First-principles data

When hexagonal CsNbTe₃ (P6₃mc, #186) is calculated with r²SCAN, the calculated electronic band gap is 0.00 eV.

We ran r²SCAN on tetragonal Au₂BaF₈ (I422, #97) and found that its total magnetic moment per atom is 0.00 μ_B/atom.

When LT-GeTbTi is calculated with PBE, the formation energy is -0.69 eV atom⁻¹.

When tetragonal SeTl (I4/mcm, #140) is calculated with HSE06+D3, the atomic volume is 26.9 Å^3/atom. Experiment gives it a volume of 28.02 Å³/atom (diffraction).

We ran r²SCAN on rhombohedral Au₄Mg₅Sc (R3̄m, #166) and found that its B_0 is 81 GPa.

We ran r²SCAN on monoclinic Br₂Sr (C2/m, #12) and found that its formation energy is -2.40 eV atom⁻¹. In experiments on Br2Sr (P4/n), the formation enthalpy is -716 kJ/mol (298 K).

When orthorhombic Br₉Rb₂Tl₇ (Amm2, #38) is calculated with r²SCAN, the atomic volume is 42.3 Å^3/atom.

We ran r2SCAN+rVV10 on Rb4C12(CN2) (P2/m) and found that its ρ is 2.93 g/cm³, its energy relative to competing phases is 20 meV atom⁻¹, its cohesive energy E_c is 6.13 eV atom⁻¹ and its Fermi-level density of states is 0.25 per eV per atom.

When monoclinic Co₃O₅Ti (C2/m, #12) is calculated with r2SCAN+U, the formation energy is -1.91 eV atom⁻¹.

When cubic Cl₃CsHg (P2₁3, #198) is calculated with PBE, the formation energy is -1.20 eV atom⁻¹.

We ran PBE on monoclinic Br₂Ge₃La₃ (C2/m, #12) and found that its total magnetic moment per atom is 0.00 μ_B/atom.

When monoclinic Cr₂O₆V (Cm, #8) is calculated with r2SCAN+U, the highest magnetic moment on any atom is 2.14 Bohr magnetons, the magnetization is 0.67 T, the abs((N_↑ − N_↓)/(N_↑ + N_↓)) at E_F is 100 % and the energy change from FM to the most stable non-FM ordering is 20 meV per magnetic atom.

When SrZnHf2O6 (R3) is calculated with r²SCAN, the calculated electronic band gap is 4.18 eV.

When trigonal AgInP₂Se₆ (P3̄1c, #163) is calculated with PBE, the total magnetic moment per atom is 0.00 μ_B/atom.

We ran HSE06 on CsHg4Cl5 (C2/m) and found that its calculated smallest valence-to-conduction band separation at the same k-point is 3.51 eV.

When orthorhombic Ca₂Co₂Ge₅Ni (Ibam, #72) is calculated with r²SCAN, the ρ is 6.29 g/cm³, the energy relative to competing phases is 38 meV atom⁻¹, the cohesive energy E_c is 4.16 eV atom⁻¹ and the Fermi-level density of states is 0.40 per eV per atom.